Calculated properties

Within r2SCAN meta-GGA, double perovskite Ba2CaMoO6 is found to have an E_form of -2.95 eV atom⁻¹. Within r2SCAN+rVV10, ZnTe (Im-3) is found to have an E_form of 0.03 eV atom⁻¹. In the lab, ZnTe (F-43m) shows a formation enthalpy of -119.2 kJ/mol (experimental value from handbooks). Sc2MoN (No. 129) was studied in r2SCAN meta-GGA, where its E_form equals -1.08 eV atom⁻¹. Within r2SCAN meta-GGA, Cu2Ge2O5 (No. 10) is found to have an E_form of -1.32 eV atom⁻¹. Within r2SCAN meta-GGA, petzite (Ag3AuTe2) is found to have an E_form of -0.10 eV atom⁻¹. Within r2SCAN meta-GGA, YZnGaO4 (P-1) is found to have an E_form of -2.60 eV atom⁻¹. Cu5GaO3S (P21/c) was studied in r2SCAN+rVV10, where its E_form equals -0.80 eV atom⁻¹. dicopper sulfide (Cu2S) (No. 63) (non-spin-polarized) was studied in r2SCAN+rVV10, where its E_form equals -0.18 eV atom⁻¹. Experiment gives Cu2S (α) a formation enthalpy of -79.5 kJ/mol, or -0.275 eV/atom (298.15 K). SrCdAlF7 (P2/c) was studied in r2SCAN meta-GGA, where its E_form equals -3.58 eV atom⁻¹. Within HSE06 hybrid DFT, LaCo2AlO5 (No. 2) is found to have an E_form of -2.51 eV atom⁻¹. Within r2SCAN meta-GGA, Mn2NiGe2 (No. 187) is found to have an E_form of -0.24 eV atom⁻¹. NiAl2O3(O2) (No. 15) was studied in r2SCAN+U, where its E_form equals -2.40 eV atom⁻¹. CrOsO4 (No. 13) was studied in r2SCAN+U, where its E_form equals -1.69 eV atom⁻¹. Within r2SCAN meta-GGA, PtInSi2 (P2/m) is found to have an E_form of -0.31 eV atom⁻¹. Within r2SCAN meta-GGA, Ti2RhCu2Ge2Si2 (No. 129) (non-spin-polarized) is found to have an E_form of -0.41 eV atom⁻¹. Within r2SCAN meta-GGA, CuHfVO5 (P-1) is found to have an E_form of -2.58 eV atom⁻¹. Within r2SCAN+U, NiWSiO6 (P1) is found to have an E_form of -2.30 eV atom⁻¹. La2MgMoO6 (No. 14) was studied in r2SCAN meta-GGA, where its E_form equals -3.12 eV atom⁻¹. Within r2SCAN+U, CuNi2PtO5 (Imma) is found to have an E_form of -0.94 eV atom⁻¹. Li4InO2 (No. 166) was studied in r2SCAN meta-GGA, where its E_form equals -1.57 eV atom⁻¹. Within r2SCAN meta-GGA, TiGeF6 (No. 198) is found to have an E_form of -3.11 eV atom⁻¹. Within r2SCAN+rVV10, NbCo3P2 (No. 31) is found to have an E_form of -0.67 eV atom⁻¹. Within r2SCAN+U, Li2Zn6FeAlO8(CO3)2 (No. 7) is found to have an E_form of -1.91 eV atom⁻¹. Within r2SCAN+U, Cr4Nb5O18 (No. 102) is found to have an E_form of -2.76 eV atom⁻¹. Pt2Au2ZrO5 (No. 164) was studied in r2SCAN meta-GGA, where its E_form equals -1.24 eV atom⁻¹. Lu6CdSnO12 (No. 54) was studied in HSE06 hybrid DFT, where its E_form equals -3.11 eV atom⁻¹. YHf3N3 (No. 166) was studied in r2SCAN meta-GGA, where its E_form equals -1.71 eV atom⁻¹. Cu8Bi (I4/mmm) was studied in r2SCAN meta-GGA, where its E_form equals 0.16 eV atom⁻¹. La2TbScO6 (No. 14) (non-spin-polarized) was studied in r2SCAN+U, where its E_form equals -3.86 eV atom⁻¹. Within r2SCAN meta-GGA, Ni2CuC2 (No. 164) is found to have an E_form of 0.02 eV atom⁻¹. Within r2SCAN+rVV10, Ru2WO7 (P21/c) is found to have an E_form of -1.61 eV atom⁻¹. BaNi2Al (No. 59) was studied in r2SCAN meta-GGA, where its E_form equals -0.28 eV atom⁻¹.